When Fe$_{3}$In$_{2}$F$_{15}$ (P4/mmm, tetragonal) is calculated with r2SCAN+U, the highest magnetic moment on any atom is 4.07 Bohr magnetons, the volume magnetization μ$_{0M}$ is 0.00 T and the energy advantage of parallel spin alignment over the best alternative arrangement is -134 meV per magnetic atom.

We ran r2SCAN on B20 MnGe and found that its highest magnetic moment on any atom is 3.19 Bohr magnetons, its volume magnetization μ$_{0M}$ is 0.00 T, its absolute spin polarisation at the Fermi level is 0.0 % and its energy advantage of parallel spin alignment over the best alternative arrangement is -19 meV per magnetic atom. Experiment gives it an ordered moment of 1.83 μB (B20 cubic, for Mn, 10 K, neutron powder diffraction) and a saturation moment per atom of 0.95 μB (B20, in a saturating field, 5 K, approximate; field-induced technical saturation above about 13 T, helimagnet, magnetization curves).